First-principles data

Experiment gives unstrained RuTe2 (Pa-3) a highest zone-centre phonon of 247 cm⁻¹ (single crystal, 80 K, far-infrared reflectance peak). According to DFT-PBE, orthorhombic RuTe2 (uniaxial ε_[100] = +3.6%, ε⊥ = 0) (remark: without LO-TO splitting) has a highest optical phonon frequency at Γ of 218 cm^-1. At the DFT-PBE level, ordered CsTa0.5Nb0.5O3 [Pmm2, No. 25] (remark: without LO-TO splitting) shows a highest optical phonon frequency at Γ of 847 cm^-1. In the lab, TiO2 (P42/mnm) shows a highest zone-centre phonon of 826 cm⁻¹ (rutile, Raman-active B2g mode). According to DFT-PBEsol, rutile TiO2 [P42/mnm, No. 136] (remark: without LO-TO splitting) has a highest optical phonon frequency at Γ of 794 cm^-1. According to DFT-PBEsol, GaY2N3 [P3m1] (remark: without LO-TO splitting) has a highest optical phonon frequency at Γ of 651 cm^-1. At the DFT-PBEsol level, BiPS4 [I-4] (remark: without LO-TO splitting) shows a highest optical phonon frequency at Γ of 526 cm^-1. At the DFT-PBEsol level, a sheet of ZrSe2 (+1.2% uniaxial strain along a shortest lattice vector) (remark: without LO-TO splitting) shows a highest optical phonon frequency at Γ of 254 cm^-1. At the DFT (r2SCAN) level, InGa2P3 [I-4m2, No. 119] (remark: without LO-TO splitting) shows a highest optical phonon frequency at Γ of 364 cm^-1. At the MACE-MPA-0 (machine-learned potential) level, CdGa2O4 [I-4, No. 82] (remark: without LO-TO splitting) shows a highest optical phonon frequency at Γ of 678 cm^-1. At the PET-MAD-S 1.6 (machine-learned potential) level, InGa2B2As5 [I-4m2] (remark: without LO-TO splitting) shows a highest optical phonon frequency at Γ of 589 cm^-1. According to PET-OMat-S+D3(BJ) (machine-learned potential), InB3N3P [Pmm2, No. 25] (remark: without LO-TO splitting) has a highest optical phonon frequency at Γ of 1422 cm^-1. At the DFT-PBE level, ordered PbGe0.5Sn0.5 [P3m1, No. 156] (remark: without LO-TO splitting) shows a highest optical phonon frequency at Γ of 212 cm^-1. In experiments on unstrained BN (hexagonal, AA' stacking, P63/mmc), the highest zone-centre phonon is 1367 cm⁻¹ (infrared spectroscopy). At the r2SCAN+rVV10 level, BN [P63/mmc, No. 194] (+2% isotropic strain within the (0001) plane) (remark: without LO-TO splitting) shows a highest optical phonon frequency at Γ of 1266 cm^-1. At the EAM (force field) level, Co3Pd [C2/m] (remark: without LO-TO splitting) shows a highest optical phonon frequency at Γ of 283 cm^-1. According to MACE-MPA-0 (machine-learned potential), YAlBN3 [P3m1, No. 156] (remark: without LO-TO splitting) has a highest optical phonon frequency at Γ of 1093 cm^-1. At the DFT-PBEsol level, ordered Mg0.5Cd0.5S [R3m, No. 160] (ε_biax = +3% in the (10-10) plane, all other strains zero) (remark: without LO-TO splitting) shows a highest optical phonon frequency at Γ of 299 cm^-1. When ZnO (P63mc) is measured, the highest zone-centre phonon is 552 cm⁻¹ (the silent B1 mode, at 10 K, by inelastic neutron scattering, on a single crystal). According to DFT-PBEsol, wurtzite ZnO [P63mc, No. 186] (remark: without LO-TO splitting) has a highest optical phonon frequency at Γ of 532 cm^-1. Measurements on MgTiO3 (R-3) find a highest zone-centre phonon of 714 cm⁻¹ (powder, 293 K, Raman spectroscopy). According to rigid-ion Morse (force field), LiNbO3-type MgTiO3 [R3c, No. 161] (remark: without LO-TO splitting) has a highest optical phonon frequency at Γ of 822 cm^-1. At the PET-MAD-S 1.6 (machine-learned potential) level, ordered Sc0.25Al0.75N [Pm-3m, No. 221] (uniaxial strain ∥ [110]: +3%) (remark: without LO-TO splitting) shows a highest optical phonon frequency at Γ of 747 cm^-1. At the SevenNet-l3i5 (machine-learned potential) level, MgGaCH [P4/mmm] (remark: without LO-TO splitting) shows a highest optical phonon frequency at Γ of 630 cm^-1. According to PET-MAD-S 1.6 (machine-learned potential), ordered HfGe0.75Sn0.25 [R3m, No. 160] (remark: doubtful: it relaxed to a cell whose proportions differ from the given one's by over 8%; without LO-TO splitting) has a highest optical phonon frequency at Γ of 250 cm^-1. According to PET-MAD-S 1.6+D3(BJ) (machine-learned potential), ScSbSeTe2 [Cm] (remark: without LO-TO splitting) has a highest optical phonon frequency at Γ of 232 cm^-1. In experiments on InAs (P63mc), the highest zone-centre phonon is 217.2 cm⁻¹ (nanostructure, 78 K, Raman scattering). According to GFN1-xTB (tight binding), 2H-InAs (remark: without LO-TO splitting) has a highest optical phonon frequency at Γ of 232 cm^-1. At the SevenNet-l3i5 (machine-learned potential) level, rocksalt TiN [Fm-3m, No. 225] (uniaxial strain ∥ [001]: +1%) (remark: without LO-TO splitting) shows a highest optical phonon frequency at Γ of 491 cm^-1. Measurements on unstrained AlB2 (hexagonal AlB2-type, P6/mmm) find a highest zone-centre phonon of 980 cm⁻¹ (Raman scattering). According to PET-OMAD-S (machine-learned potential), AlB2 [P6/mmm, No. 191] (in the MgB2 lattice) (remark: without LO-TO splitting) has a highest optical phonon frequency at Γ of 841 cm^-1. Experiment gives unstrained HgSe (F-43m) a highest zone-centre phonon of 133 cm⁻¹ (90 K, Raman scattering). At the PET-OMAD-S (machine-learned potential) level, tiemannite (HgSe) (ε_biax = +1.5% in the (001) plane, all other strains zero) (remark: without LO-TO splitting) shows a highest optical phonon frequency at Γ of 117 cm^-1. When unstrained CdO (rocksalt, Fm-3m) is measured, the highest zone-centre phonon is 262 cm⁻¹ (infrared measurements). According to DFT (LDA), CdO [F-43m] (-0.75% biaxial strain in the (001) plane) (remark: without LO-TO splitting) has a highest optical phonon frequency at Γ of 363 cm^-1. According to r2SCAN+D3(BJ), SiS2-type BeCl2 (-1% isotropic strain within the (100) plane) (remark: without LO-TO splitting) has a highest optical phonon frequency at Γ of 703 cm^-1. At the PET-OMat-S (machine-learned potential) level, ordered Ga0.75Al0.25As [Amm2, No. 38] (P = 8 GPa) (remark: without LO-TO splitting) shows a highest optical phonon frequency at Γ of 394 cm^-1. According to PET-OMat-S (machine-learned potential), LiAg2 [P6/mmm, No. 191] (remark: without LO-TO splitting) has a highest optical phonon frequency at Γ of 216 cm^-1. At the PET-MAD-S 1.6 (machine-learned potential) level, TaSbO5 [Pmma, No. 51] (remark: without LO-TO splitting) shows a highest optical phonon frequency at Γ of 985 cm^-1. When unstrained Se (trigonal, P3121) is measured, the highest zone-centre phonon is 233 cm⁻¹ (vibrational spectroscopy). According to optB88-vdW, trigonal Se [P3221] (-0.8% biaxial strain in the (0001) plane) (remark: without LO-TO splitting) has a highest optical phonon frequency at Γ of 195 cm^-1. According to MACE-MPA-0 (machine-learned potential), LaLuAl2O6 [P-3m1, No. 164] (remark: without LO-TO splitting) has a highest optical phonon frequency at Γ of 831 cm^-1.